Simulation summary

Ta3WCo2 (Fmm2), -1.5% biaxial strain in the (001) plane by r²SCAN (remark: without LO-TO splitting) -> highest zone-center phonon 370 cm⁻¹
orthorhombic Cu$_{3}$SbS$_{2}$Te$_{2}$ (Cmm2) by PET-OMat-S (machine-learned potential) -> lowest optical phonon at the zone centre (negative if imaginary) -27.69 cm⁻¹
LaBi2O4I (P4/mmm) by PBEsol -> volume 19.1 Å³ per atom; vs measured: volume = 19.32 Å³/atom (diffraction)
trigonal Cd$_{3}$PbS$_{3}$Te (P3m1) by HISS -> volume 29.7 Å³ per atom
rhombohedral Y$_{2}$Ge (R-3m) by HSE06 -> computed band gap 0.00 eV
monoclinic PbZnSe$_{2}$ (Cm) by PBEsol -> hole mass (harmonic mean over directions) 0.393 m_e
tetragonal LaV$_{2}$Si$_{2}$C (P4/mmm) by PBEsol -> resistivity times mean free path, ρλ (in the basal plane) 14.23 10⁻¹⁶ Ω m², resistivity times mean free path, ρλ (along c) 34.61 10⁻¹⁶ Ω m², Poisson's ratio (Hill average) 0.210, longitudinal speed of sound in a polycrystal 7.435 km/s, transverse speed of sound in a polycrystal 4.504 km/s, elastic Debye temperature 600.3 K
orthorhombic Ca$_{2}$MgPAs (Cmc2$_{1}$), (010) in-plane biaxial strain of +1.6% by PBEsol -> computed band gap 1.15 eV
tetragonal Pt$_{3}$Pd (I4/mmm) by PBEsol -> density of states within about 0.2 eV of the Fermi level 1.794 states/eV per atom, mean Fermi velocity 3.208 10⁵ m/s
MgCd2ZnTe4 (Cm) by PBEsol (remark: doubtful) -> mean electronic relative permittivity 7.830, long-wavelength refractive index (mean over directions) 2.798
cubic Na$_{2}$LiSb (F-43m) by MACE-MPA-0+D3(BJ) (machine-learned potential) -> lowest optical phonon at the zone centre (negative if imaginary) 122.6 cm⁻¹
InGaAl2Sb4 (P-4m2) by PET-OMAD-S (machine-learned potential) -> shear modulus (Hill average) 25.07 GPa, Young's modulus (Hill average) 63.93 GPa, elastic constant C11 87.26 GPa, elastic constant C12 19.55 GPa, elastic constant C13 36.10 GPa, elastic constant C33 68.27 GPa
orthorhombic MoRh$_{2}$ (Immm) by HSE06 -> bulk modulus 301 GPa
RbTaF3 (Pm-3m) by PBEsol (remark: doubtful: the cells may be in different spin or electronic states, so their differences needn't come from the stated change) -> highest zone-centre vibration of the computed cell 431.2 cm⁻¹
orthorhombic calcium peroxide (CaO$_{2}$) (Cmcm), (001) in-plane biaxial strain of +3% by TASK -> computed smallest direct gap 4.422 eV
trigonal LuGa$_{3}$Al$_{2}$P$_{6}$ (P3m1) by r²SCAN -> formation energy -0.66 eV per atom
tetragonal CdZn$_{2}$STe$_{2}$ (I-4m2), -3% [001] uniaxial strain by DD-PBE0 -> computed band gap 1.75 eV
ordered K0.25Rb0.75ClF (Amm2, #38) by HSE06 -> lattice constant a 5.620 Å, lattice constant b 5.619 Å, lattice constant c 19.06 Å, density 2.832 g/cm³, mean distance to the nearest neighbour 2.421 Å, shortest distance from Cl to its first shell of neighbours 2.037 Å
monoclinic Tl$_{2}$In$_{3}$P$_{3}$S$_{3}$ (Pm) by optB88-vdW -> computed band gap 0.00 eV
Sc4SnN2S (P-6m2) by PET-MAD-S 1.6 (machine-learned potential) -> volume 15.5 Å³ per atom
PdIn (P6/mmm) by HSE06 -> computed band gap 0.00 eV; vs measured: PdIn (B2, Pm-3m): band gap = 0 eV (a metal, no gap)
tetragonal MoCo (P4/mmm), (001) in-plane biaxial strain of -2% by BEEF-vdW -> volume 12.7 Å³ per atom
SrCdCu4O6 (Pmm2), +3.6% biaxial strain in the (001) plane by r²SCAN -> computed band gap 0.00 eV
orthorhombic scandium monogermanide (ScGe) (Cmcm), shear strain of +4.5% between the [001] and [100] directions by PET-OMAD-S (machine-learned potential) -> lowest optical phonon at the zone centre (negative if imaginary) 106.5 cm⁻¹
AlBN2 (Cm), -0.5% biaxial strain in the (100) plane by r²SCAN+rVV10 -> volume 8.9 Å³ per atom
Cd3BeS3Te (R3m) by r²SCAN+rVV10 -> electron effective mass 0.19 electron masses
RbCaSbI6 (P312), +0.75% biaxial strain in the (0001) plane by HSE06 -> volume 49.9 Å³ per atom
tetragonal CsKRb$_{2}$Mg$_{4}$P$_{4}$ (I4mm), (100) in-plane biaxial strain of +2% by r²SCAN -> static dielectric constant 10.6
trigonal TaCrSiC$_{3}$ (P3m1), lattice fixed to that of TaMoSiC$_{3}$ by HISS -> computed band gap 0.00 eV
orthorhombic Ga$_{3}$AlPSb$_{3}$ (Amm2), lattice fixed to that of Ga$_{3}$AlPAs$_{3}$ by HSE06 -> computed band gap 0.61 eV
orthorhombic MgCdZn$_{4}$Te$_{6}$ (Pmm2) by PBEsol -> volume 29.8 Å³ per atom
NiAs-type SnCu by SCAN -> volume 18.3 Å³ per atom; vs measured: volume = 19.33 Å³/atom (diffraction)